DFT results

When a GeSiCSn(11-20) slab [P3m1] (7.5 Å thick) is calculated with rev-vdW-DF2, the E_vac − E_CBM is 4.26 eV.

When an InBiS3(010) slab [P2_1/m] (7.7 Å thick) is calculated with PBEsol, the E_vac − E_CBM is 3.91 eV.

When an ordered Hf0.5Zr0.5O2(100) slab [Pmmn] (7.1 Å thick) is calculated with PBEsol, the E_vac − E_CBM is 2.35 eV.

We ran PBE+D3 on a two-dimensional crystal of beta-MgCl2 (1 ML) and found that its E_vac − E_CBM is 2.01 eV.

We ran PBE on the (110) surface of ZnSnSb2 [I-42d] (4.5 Å film) and found that its E_vac − E_CBM is 4.26 eV.

We ran HSE06@PBE on a sheet of CdCl2 [R-3m] (3 layers) and found that its E_vac − E_CBM is 3.90 eV.

We ran r²SCAN+rVV10 on a sheet of Janus SnSSe [P3m1] (2 layers) (remark: doubtful) and found that its E_vac − E_CBM is 5.58 eV.

When a two-dimensional crystal of Mn2PAsS6 is calculated with PBE (remark: doubtful), the E_vac − E_CBM is 4.64 eV.

We ran SCAN on the (11-20) surface of SnGeSi4 [P3m1] (8.1 Å film, hydrogen-capped) and found that its E_vac − E_CBM is 3.41 eV.

We ran vdW-DF-cx on a two-dimensional crystal of 2H-MoTe2 (1 ML) and found that its E_vac − E_CBM is 3.91 eV. In the lab, MoTe2 (P63/mmc) shows an electron affinity of 4.14 eV (film, 5.6 nm, UPS valence edge combined with the Tauc gap).

We ran PBEsol on an Al2Ga2P3Cl3(100) slab [C2] (15.4 Å thick) and found that its E_vac − E_CBM is 4.37 eV.

We ran AM05 on a NiAs-type MgTe(10-10) slab [P6_3/mmc] (11.0 Å thick) and found that its E_vac − E_CBM is 4.16 eV.

We ran HSE06 on the (11-20) surface of HgZnTe2 [R3m] (8.9 Å film) and found that its E_vac − E_CBM is 3.70 eV.

We ran PBE on an Ag4GeCS6(010) slab [Cm] (11.8 Å thick) and found that its E_vac − E_CBM is 4.74 eV.

When a thortveitite-type Y2Si2O7(110) slab (16.3 Å thick) is calculated with LDA, the E_vac − E_CBM is 2.57 eV.

We ran PBE0@PBE on a phenacite-type Ge3N4(0001) slab (4.7 Å thick) and found that its E_vac − E_CBM is 5.24 eV.

We ran PBE+D3(BJ) on a sheet of BiSbTe3 [R3m] (2 layers) (remark: doubtful) and found that its E_vac − E_CBM is 4.31 eV.

When a SnGeSiN4(100) slab [P2_1/m] (14.2 Å thick) is calculated with PBE, the E_vac − E_CBM is 4.86 eV.

When a wolframite-type NbScO4(001) slab [P2/c] (7.6 Å thick) is calculated with HSE06, the E_vac − E_CBM is 3.23 eV.

When an ordered Sn0.5Ge0.5Se0.5Te0.5(11-20) slab [R3m] (8.5 Å thick) is calculated with PBE, the E_vac − E_CBM is 4.02 eV.

When the (110) surface of HfPtS2Se2 [Imm2] (15.8 Å film) is calculated with r2SCAN, the E_vac − E_CBM is 5.43 eV.

When a GaP(110) slab (7.8 Å thick) is calculated with LDA, the E_vac − E_CBM is 4.38 eV. Measurements on it find an electron affinity of 3.45 eV (single crystal, (110) face, cleaved surface, approximate preliminary value, photoemission).

When a two-dimensional crystal of ordered W0.5Mo0.5Te2 [C2/m] (2 monolayers) is calculated with PBEsol, the E_vac − E_CBM is 3.76 eV.

When an ordered SnS0.5Te0.5(11-20) slab [R-3m] (4.3 Å thick) is calculated with PBE, the E_vac − E_CBM is 3.63 eV.